[GGA-PBEsol] rhombohedral Co₃Hf₂Y₂ in R3̄m: theoretical E_g = 0.00 eV
[HSE06 hybrid DFT] wolframite-type nickel(II) molybdate, -3% biaxial strain in the (001) plane: theoretical E_g = 2.77 eV [expt.: unstrained NiMoO4 (P2/c): band gap = 1.7 eV (polycrystal, 295 K, optical reflectance edge)]
[HSE06 hybrid DFT] orthorhombic Nb₂MgO₅ in Cmcm: theoretical E_g = 1.08 eV
[HSE06 hybrid DFT] rhombohedral Al₆AgCo in R3̄: theoretical E_g = 0.00 eV
[GGA-PBEsol] Ca4Mg4Si3Ge in I4mm, +1.5% biaxial strain in the (001) plane, other dimensions held: theoretical E_g = 0.00 eV
[r2SCAN meta-GGA] BaCdPCl in R3m: theoretical E_g = 1.63 eV
[vdW-DF2] monoclinic Cu₅Ni₂ in C2/c, on the lattice of Pd2Cu5: theoretical E_g = 0.00 eV
[HSE06 hybrid DFT] monoclinic ScZn₂AgSe₄ in Pm: theoretical E_g = 1.90 eV
[rev-vdW-DF2] hexagonal MoW₂Se₆ in P6̄m2, at 0.5 GPa: theoretical E_g = 0.91 eV
[HSE06 hybrid DFT] monoclinic Y₂C₃N₆ in C2/m, -1% uniaxial strain along [010]: theoretical E_g = 3.58 eV
[HSE06 hybrid DFT] monoclinic germanium carbide (GeC) in P2₁/m, at 2.5 GPa: theoretical E_g = 0.00 eV
[HISS+SOC] NiAs-type platinum monobismuthide: theoretical E_g = 0.00 eV [expt.: band gap = 0 eV (B8_1, a metal, no gap)]